We ran r2SCAN meta-GGA on LiNi₄O₅ in No. 12 and found that its bulk modulus B_0 is 192 GPa.

We ran MPB, on r2SCAN with the gap of HSE06 on ordered AgZnGe₀.₅Si₀.₅Te₃ in No. 4 and found that its minimum pitch between two waveguides at 1550 nm is 1216 nm.

When Y2Mn2O7 (Fd-3m) is measured, the highest zone-centre phonon is 591 cm⁻¹ (powder, Raman). When pyrochlore Y₂Mn₂O₇ is calculated with r2SCAN+U, the maximum phonon frequency ω_max at the Gamma point (no NAC) is 701 1/cm, the strongest IR peak intensity normalized to the sum of all IR intensities is 69 %, the integrated intensity of the strongest infrared band is 8911 km/mol per formula unit, the ΣI_IR/V (all modes) is 105.65 km/mol per Å³ and the position of the strongest IR band is 451 1/cm.

When Mg2Cu3Zn in R-3m (spin-orbit: if heavy) is calculated with r2SCAN meta-GGA, the 300 K resistivity of 8-nm-wide square nanowires from r2SCAN, corrected for spin-orbit interaction where applicable is 13.5 μΩ·cm.

We ran r2SCAN meta-GGA on ordered Ba₀.₅Ca₀.₅N₂ in No. 12 and found that its V/N is 15.6 Å3/atom.

When the (101̄2) surface plane of AlHfMo₃O₈ in No. 186 is calculated with r2SCAN+U (remark: may be polar), the surface energy is 1.63 J m-2.

We ran r2SCAN meta-GGA on the (11-2) surface of MnFe6Co2 in C2/m and found that its surface energy is 2.46 J m-2.

We ran r2SCAN meta-GGA on AlCr(BO₃)₂ in No. 12 and found that its V/N is 8.7 Å3/atom.

We ran r2SCAN meta-GGA on Mn₂Al₈C₅ in No. 166 and found that its crystallographic density D_x is 3.25 g/cm^3, its formation energy with respect to competing phases is 147 meV atom⁻¹, its E_coh per atom is 4.98 eV per atom and its electronic DOS g(E_F) is 0.10 per eV per atom.

When BeAlB₃O₇ in No. 215 is calculated with r2SCAN meta-GGA, the magnetization M is 0.00 μ_B/atom.

We ran r2SCAN meta-GGA on the (001) surface plane of SrOs₃RhB₄ in No. 82 and found that its WF is 3.12 eV.

When the (201) surface plane of tetragonal YOF in No. 129 is calculated with r2SCAN meta-GGA, the surface energy is 0.97 J m-2.